We ran DFT (PBE) on NdBi2O4Cl (P4/mmm) and found that its volume is 18 Å³/atom. Experimentally, NdBi2O4Cl (P4/mmm) has a volume of 17.16 Å³/atom (diffraction).
When KNiO3 (P63/mmc) is calculated with r²SCAN+U (remark: the magnetic order is undecided), the net magnetization is 0.2 μB per atom.
We ran r²SCAN+rVV10 on Ni2Re2W (Cmcm, no. 63) and found that its formation energy is 0.0 eV/atom.
We ran DFT (PBE) on TiRb4Se4 (P-421c, no. 114) (treated as non-magnetic) and found that its computed bandgap is 2.1 eV.
When EuLi2SiS4 (I-42m, no. 121) is calculated with DFT (PBE), the formation energy is -1.4 eV/atom.
When Ce2Mn2Fe15 (R-3m) is calculated with DFT (PBE), the ρ is 8.10 g/cm³, the ΔE vs. competing phases is 44 meV/atom, the cohesive energy Ec is 4.73 eV/atom and the DOS at EF is 1.25 per eV per atom.
We ran r²SCANh on Lu3CsO5 (C2/m, no. 12) and found that its volume is 17 Å³/atom.
We ran DFT (PBE) on Mg3TeO6 (R3) and found that its ρ is 4.48 g/cm³, its ΔE vs. competing phases is 17 meV/atom and its cohesive energy Ec is 4.65 eV/atom. Measurements on Mg3TeO6 (rhombohedral Mg3TeO6 type, R-3) find a density of 4.47 g/cm³ (X-ray density).
When NiRh2O6 (P42/mnm) is calculated with r²SCAN+U, the formation energy is -0.9 eV/atom.
When Pb2ZnWO6 (R3) is calculated with r²SCAN+rVV10, the ρ is 9.87 g/cm³ and the cohesive energy Ec is 5.18 eV/atom.
We ran hybrid DFT (HSE06) on IrPSe (Pmn21, no. 31) and found that its computed minimum direct band gap is 2.18 eV.
We ran DFT (r2SCAN) on CuMn3Zr2 (R-3m, no. 166) and found that its volume is 17 Å³/atom.